[HSE06 hybrid DFT] Y7Pd2Se2 (Imm2), (010) surface, 22.7 Å film: work function Φ = 3.59 eV
[SOGGA] Ti3In3Al2, (10-10) film, about 13 Å thick (on the ordered crystal's own axes), with Rh for the outermost Al: work function Φ = 4.18 eV
[rMS-RPBEl] CaAu2AgAl2 (P-3m1), (11-20) facet, 8.9-Å-thick slab: work function Φ = 4.01 eV
[r2SCAN+D3(BJ)-ATM] Zr2TiCu (P4/mmm), (110) facet, 10.8-Å-thick slab: work function Φ = 3.88 eV
[HSE06 hybrid DFT] Mg2Pd4In3 (P-3m1), (11-20) facet, 4.5-Å-thick slab: work function Φ = 4.12 eV
[vdW-DF3-opt1] BaNiCu2 (R-3m), (11-20) surface, 4.2 Å film: work function Φ = 3.57 eV
[DFT-LDA] Pd (Fm-3m), (111) surface, 13.4 Å film: work function Φ = 5.65 eV; vs measured: work function 5.55 eV ((111) face)
[DFT (PBEsol)] RuRh, (10-11) film, about 9 Å thick ({20-21} on the underlying hexagonal axes), with Pt for the outermost Rh: work function Φ = 5.13 eV
[r2SCAN meta-GGA] SrAu2In (P63/mmc), (10-10) facet, 8.3-Å-thick slab: work function Φ = 3.38 eV
[r2SCAN meta-GGA] Nb4InC2Se (P-6m2), (11-20) facet, 8.1-Å-thick slab: work function Φ = 3.89 eV
[r2SCAN meta-GGA] Ti2MoAl (P4/mmm), (110) facet, 13.7-Å-thick slab: work function Φ = 4.58 eV
[DFT-LDA] MgY8S4 (I4/m), (101) surface, 11.0 Å film: work function Φ = 2.56 eV
[r2SCAN+SOC] Zr3Ti2TaN6 (C2/m), (010) facet, 4.7-Å-thick slab: work function Φ = 2.96 eV
[HSE06 hybrid DFT] MgScPt (P-62m), (10-10) facet, 18.4-Å-thick slab: work function Φ = 3.40 eV
[r2SCAN meta-GGA] Hf2ZrNbN4 (R-3m), (11-20) facet, 4.7-Å-thick slab: work function Φ = 3.53 eV
[TM] TiPt2Cu (P4/mmm), (110) facet, 11.4-Å-thick slab: work function Φ = 4.81 eV
[DFT (PBEsol)] Ru2RhAl3 (P4/mmm), (110) facet, 6.3-Å-thick slab: work function Φ = 4.82 eV
[DFT (PBEsol)] LaCoPdSb2 (P4/nmm), (110) surface, 9.0 Å film: work function Φ = 4.13 eV
[vdW-DF3-opt1] TaGe2 (P6222), (11-20) facet, 4.1-Å-thick slab: work function Φ = 4.68 eV
[DFT (PBEsol)] Sr2Ga2Ge (C2/m), (010) facet, 6.3-Å-thick slab: work function Φ = 3.09 eV
[DFT (PBEsol)] Nb2MoZn (P4/mmm), (110) facet, 11.5-Å-thick slab: work function Φ = 4.79 eV
[HSE06 hybrid DFT] VRuRhZn (F-43m), (110) facet, 8.4-Å-thick slab: work function Φ = 4.57 eV
[r2SCAN meta-GGA] TiMo3 (Cmmm), (010) facet, 6.7-Å-thick slab: work function Φ = 4.72 eV
[optB86b-vdW] ZrNb2Te6 (C2/m), two-dimensional crystal, 2 ML: work function Φ = 4.95 eV